Compound	Symmetry	Case	Theory	Remark	Result	lab value
Ta2Nb2AsP3	C2	-	PET-MAD-S 1.6 (machine-learned potential)	without LO-TO splitting	highest phonon wavenumber at q = 0 (without LO–TO splitting) 376 cm^-1	-
Bi4CoAl7O18	P2	-	PBE+U	-	unit-cell edge length a 7.772 Å; b 5.772 Å; c-axis length 8.223 Å; angle between the a and c axes of the conventional cell 90.00 degrees	-
3R-MoS2	R3m	(0001) in-plane biaxial strain of +1.5%, no out-of-plane cell relaxation	PBE0@PBE	-	calculated E_g^dir 2.730 eV	-
GaAlN2	P3m1	+1.2% uniaxial strain along [1-100]	SevenNet-0 (machine-learned potential)	-	average volume per atom 11.2 Å³ per atom	-
CdI2-type PtSe2	-	(0001) biaxial strain, ε = -1.5%	PBE+D3(BJ)	-	unit-cell edge length a 3.715 Å; c-axis length 4.923 Å; density ρ 9.963 g/cm3; mean nearest-neighbour (NN) spacing 2.515 Å; d_min(Pt–first shell) 2.515 Å; longest Pt bond length in the first coordination shell 2.515 Å	unstrained PtSe2 (P-3m1): density 9.53 g/cm³; unstrained PtSe2 (trigonal, C6, P-3m1): a = 3.724, c = 5.062 Å
cubic Si3N4	-	under 4 GPa	PBE+D4	-	average volume per atom 8.2 Å³ per atom	Si3N4 (P63/m) at ambient pressure: volume 10.39 Å³/atom (200 K, diffraction)
BaCaTi2O6	P4/mmm	(001) in-plane biaxial strain of +1.5%, no out-of-plane cell relaxation	DFT-PBE	-	effective mass of electrons 0.57 m_0	-
In3Sc5N8	P3m1	-	DFT-r2SCAN	-	effective mass of electrons 0.22 m_0	-
AgZn2GaO4	P2/m	-	MACE-MPA-0 (machine-learned potential)	-	average volume per atom 11.8 Å³ per atom	-
Pd3Co3GeSi2	P-6	no spin	PW91	doubtful: it includes the strain energy of another functional's geometry	E − E(FM start) 25.28 meV per Co atom	-
SrZnOsO4	I4mm	-	DFT-PBEsol	-	unit-cell edge length a 3.779 Å; c-axis length 12.55 Å; density ρ 7.546 g/cm3; mean nearest-neighbour (NN) spacing 1.981 Å; d_min(O–first shell) 1.890 Å; longest O bond length in the first coordination shell 2.153 Å	-
InAlAsSb	Pmm2	+1% biaxial strain in the (001) plane, other dimensions held	DFT-HSE06	-	calculated bandgap 0.51 eV	-